1T-HfS2 (P-3m1), sheet, 5 layers by PBE+D3(BJ) → ionization potential 6.24 eV
LiLaTiO4 (1 0 0) (P4/nmm, no. 129), slab thickness = 9.4 Å by DFT (PBE) → ionization potential 4.96 eV
AlBN2, (11-20)-oriented film, thickness t ≈ 7 Å by rev-vdW-DF2 → ionization potential 5.15 eV
GeSnO4 (0 1 0) (Cmmm, no. 65), slab thickness = 10.0 Å by DFT (PBE) → ionization potential 7.17 eV
boron arsenide (Fmm2, no. 42), 2D sheet, 1 layer thick by hybrid DFT (HSE06) → ionization potential 5.23 eV
AgBiOCl2 (Cmcm, no. 63), 2D sheet, 2L by rev-vdW-DF2 (remark: doubtful: the cells may differ in a second way, such as a distortion that only some of them made, so their differences needn't come from the stated change) → ionization potential 5.32 eV
Sc2InN3 (0 0 1) (Immm, no. 71), slab thickness = 19.2 Å by DFT-LDA → ionization potential 4.09 eV
Zn2AsBr (11-20) (R3m, no. 160), slab thickness = 6.1 Å by hybrid DFT (HSE06) → ionization potential 5.78 eV
Zr2S2SeTe (Pm, no. 6), 2D sheet, 2L by r2SCAN+D3(BJ)-ATM → ionization potential 5.31 eV
orthorhombic GeS (Pnma), sheet, 3 layers by rev-vdW-DF2 → ionization potential 5.09 eV [experimental value: GeS (orthorhombic layered, Pnma): ionisation energy = 5.74 eV (XPS)]
AlSb (F-43m), (110) surface, 13.2 Å film by HSE06@PBE → ionization potential 5.13 eV [experimental value: ionisation energy = 5.22 eV ((110) face)]
Ga2NAs (1 0 0) (Pmn21, no. 31), slab thickness = 7.1 Å by PBEsol+D3(BJ) → ionization potential 5.28 eV
yttrium(III) oxide (0001) (R-3c, no. 167), slab thickness = 5.0 Å by HSE06@PBE → ionization potential 4.55 eV
Ga2AlAs3 (1 0 0) (Imm2, no. 44), slab thickness = 8.1 Å by PBEsol+D3(BJ) → ionization potential 5.05 eV
Sr2HfZrN4 (0 1 0) (C2/m, no. 12), slab thickness = 6.7 Å by DFT (PBEsol) → ionization potential 2.73 eV
α-cristobalite SiO2 (P41212), (100) surface, 5.1 Å film by optB86b-vdW → ionization potential 8.70 eV [experimental value: SiO2 (amorphous): ionisation energy = 9.4 eV]
Al2PAs (11-20) (R3m, no. 160), slab thickness = 6.0 Å by HSE06@PBE → ionization potential 5.87 eV
Sr3CrN3 (0001) (P63/m, no. 176), slab thickness = 10.5 Å by DFT (r2SCAN) (remark: doubtful) → ionization potential 2.43 eV
Li2TaNbO6 (11-20) (R-3, no. 148), slab thickness = 10.3 Å by DFT (PBEsol) → ionization potential 7.06 eV
zinc-blende gallium antimonide (1 1 0) (F-43m, no. 216), slab thickness = 10.7 Å by hybrid DFT (HSE06) → ionization potential 4.86 eV [experimental value: ionisation energy = 4.76 eV (single crystal, (110) face, photoelectric threshold)]
Ga2PAs (P3m1), (11-20) surface, 3.9 Å film by DFT (PBEsol) → ionization potential 5.66 eV
ZrSnS4 (1 1 0) (Imma, no. 74), slab thickness = 5.1 Å by DFT (PBE) → ionization potential 5.94 eV
Ge2SiH, sheet, with F for the outermost H by DFT (r2SCAN) → ionization potential 7.24 eV
lonsdaleite (carbon), (0001) face, hydrogen-terminated film, 14.6 Å thick by DFT (PBE) → ionization potential 3.14 eV
LiSbSe2 (0 1 0) (Cm, no. 8), slab thickness = 5.6 Å by HSE06@PBE → ionization potential 4.75 eV
CdHgTe2 (1 0 0) (Pmn21, no. 31), slab thickness = 6.9 Å by PBEsol+D3 → ionization potential 5.20 eV
PtTe2 (P-3m1), (10-10) surface, 3.5 Å film by DFT (PBE) → ionization potential 4.62 eV
rock-salt ScN (Fm-3m), (001) surface, 4.5 Å film by DFT (PBE) → ionization potential 3.35 eV
alpha-tin(II) selenide, 2D sheet, 1 layer thick by HSE06@PBE → ionization potential 4.60 eV [experimental value: SnSe (orthorhombic (GeS-type, Pnma)): ionisation energy = 4.92 eV ((100) face, XPS secondary cut-off)]
monoclinic hafnium dioxide (0 0 1) (P21/c, no. 14), slab thickness = 10.3 Å by AM05 → ionization potential 6.90 eV
indium(I) iodide (0 0 1) (Cmcm, no. 63), slab thickness = 9.4 Å by DFT (PBEsol) → ionization potential 5.15 eV
Mg5ZnO6, (100)-oriented film, about 13 Å thick, with tin in place of the outermost magnesium by DFT (PBEsol) → ionization potential 5.03 eV